TaW3Si3Ge (Pmm2), -1.6% biaxial strain in the (100) plane; DFT (PBEsol); lattice parameter along the a axis 2.782 Å; unit-cell parameter b 4.766 Å; unit-cell parameter c 8.905 Å; density ρ 12.51 g/cm3; average nearest-neighbor distance ⟨dNN⟩ 2.590 Å; shortest Ta–neighbor distance in the first coordination shell 2.650 Å
HfMn2Pd9 (#166); DFT (PBE); lattice parameter along the a axis 5.636 Å; unit-cell parameter c 20.33 Å
cubic double perovskite Sr2CrReO6; DFT (PBEsol) (remark: doubtful); lattice parameter along the a axis 7.713 Å; density ρ 7.374 g/cm3; average nearest-neighbor distance ⟨dNN⟩ 2.080 Å; vs observed: a = 7.815 Å (powder, X-ray diffraction)
SnSiSe4 (#5), ε_biax = +1% in the (001) plane; DFT (PBEsol); lattice parameter along the a axis 5.844 Å; unit-cell parameter b 11.87 Å; unit-cell parameter c 10.77 Å; density ρ 4.130 g/cm3; average nearest-neighbor distance ⟨dNN⟩ 2.356 Å; shortest Si–neighbor distance in the first coordination shell 2.271 Å
tetragonal La2CoO4 (I4/mmm), +1% biaxial strain in the (110) plane; DFT (PBE); lattice parameter along the a axis 3.822 Å; unit-cell parameter c 12.96 Å; density ρ 7.028 g/cm3; average nearest-neighbor distance ⟨dNN⟩ 2.163 Å; shortest La–neighbor distance in the first coordination shell 2.369 Å; maximum first-shell bond length around lanthanum 2.786 Å
1T-SnSe2 (P-3m1), +2% uniaxial strain along [1-100]; PBE+D3(BJ); lattice parameter along the a axis 3.896 Å; unit-cell parameter c 5.946 Å; density ρ 5.948 g/cm3; average nearest-neighbor distance ⟨dNN⟩ 2.732 Å; shortest Sn–neighbor distance in the first coordination shell 2.732 Å; maximum first-shell bond length around tin 2.757 Å; vs observed: unstrained SnSe2 (CdI2 type (C6), P-3m1): a = 3.811 Å; unstrained SnSe2 (trigonal, P-3m1): density 6.01 g/cm³
In4O4SeS (#187), ε_biax = +1% in the (0001) plane; DFT (r2SCAN); lattice parameter along the a axis 3.707 Å; unit-cell parameter c 13.05 Å; density ρ 6.783 g/cm3; average nearest-neighbor distance ⟨dNN⟩ 2.334 Å; shortest In–neighbor distance in the first coordination shell 2.209 Å; maximum first-shell bond length around indium 2.254 Å
LaYAl2S6 (R32), -2.4% biaxial strain in the (0001) plane; DFT (PBEsol); lattice parameter along the a axis 6.513 Å; unit-cell parameter c 15.50 Å; density ρ 4.148 g/cm3; average nearest-neighbor distance ⟨dNN⟩ 2.417 Å; shortest Y–neighbor distance in the first coordination shell 2.643 Å; maximum first-shell bond length around yttrium 2.643 Å
MnCoPdNi (#47), ε_biax = +1% in the (001) plane; DFT (PBEsol); lattice parameter along the a axis 3.637 Å; unit-cell parameter b 3.652 Å; unit-cell parameter c 3.640 Å; density ρ 9.581 g/cm3; average nearest-neighbor distance ⟨dNN⟩ 2.573 Å; shortest Co–neighbor distance in the first coordination shell 2.573 Å
ZrGe3O8 (#21), ε_biax = -2% in the (100) plane; DFT (PBEsol); lattice parameter along the a axis 5.456 Å; unit-cell parameter b 9.401 Å; unit-cell parameter c 5.254 Å; density ρ 5.386 g/cm3; average nearest-neighbor distance ⟨dNN⟩ 1.903 Å; shortest Zr–neighbor distance in the first coordination shell 2.033 Å
IrMoO5 (#38), ε_biax = +0.8% in the (001) plane; DFT (PBEsol); lattice parameter along the a axis 3.785 Å; unit-cell parameter b 3.936 Å; unit-cell parameter c 12.30 Å; density ρ 6.674 g/cm3; average nearest-neighbor distance ⟨dNN⟩ 1.892 Å; shortest Ir–neighbor distance in the first coordination shell 1.892 Å
Ta3VO10 (Pm), +0.75% biaxial strain in the (100) plane; DFT (PBEsol); lattice parameter along the a axis 3.867 Å; unit-cell parameter b 3.812 Å; unit-cell parameter c 12.79 Å; density ρ 6.642 g/cm3; average nearest-neighbor distance ⟨dNN⟩ 1.859 Å; maximum first-shell bond length around tantalum 2.262 Å